[vdW-DF2] Mg6Te5Se [C2/m]: elastic Debye temperature θ_D = 273.2 K
[DFT (r2SCAN)] La2MnPt3As4 (lanthanum manganese platinum arsenide) [No. 115], spins alternating (100) planes: atomic volume = 20 Å3/atom
[PET-OMAD-S (machine-learned potential)] Ta4ZnGaC2 (tantalum zinc gallium carbide) [No. 187]: lowest zone-center optical phonon frequency (negative if imaginary) = 55.46 cm-1
[DFT-PBEsol] Zr-Sc-Zn compound ZrScZn4 [No. 186] (remark: without LO-TO splitting): highest-frequency Γ mode without LO–TO splitting = 264 cm-1
[PBEsol+SOC] UFe2Si2 (uranium iron silicide) [No. 139], +2.25% biaxial strain in the (001) plane: net magnetic moment μ = 0.1 Bohr magnetons per atom
[rev-vdW-DF2] Na2RuBr6 [R-3], on the lattice of Ag2RuBr6: DOS within ~0.2 eV of E_F = 0.554 states/eV per atom, spin polarization near the Fermi level = -96.13 %, largest on-site spin moment = 1.328 Bohr magnetons
[rev-vdW-DF2] TiNBr (titanium nitride bromide) [No. 166]: atomic volume = 16 Å3/atom [measured: TiNBr (Pmmn): volume = 18.26 Å³/atom (diffraction)]
[DFT-PBEsol] Na3Cu3Sb2Se2S6 [No. 1]: crystallographic density D_x = 3.764 g/cm3, mean nearest-neighbour (NN) spacing = 2.383 Å, cell parameter a = 6.539 Å, b lattice parameter = 6.665 Å, cell length c = 8.648 Å, average distance from the Sb site to its 4 nearest neighbors = 2.437 Å
[DFT-PBEsol] In2B2NAs3 [No. 38], at 6 GPa (remark: doubtful): DOS within ~0.2 eV of E_F = 0.437 states/eV per atom
[r²SCAN0] SrCaLa2Ag2S6 [No. 6]: calculated lowest direct band-gap energy E_dir = 3.146 eV
[PET-OMat-S (machine-learned potential)] Ti-Fe-Al compound TiFe3Al2 [No. 123]: enthalpy of formation = -0.4 eV per atom
[PET-MAD-S 1.6 (machine-learned potential)] ZrTiSi2Se2 [No. 99]: elastic stiffness coefficient c44 = 84.07 GPa, Poisson's ratio (Hill) = 0.199, aggregate compressional wave velocity V_P = 5.517 km s⁻¹, v_t (polycrystal) = 3.383 km s⁻¹, elastic Debye temperature θ_D = 427.0 K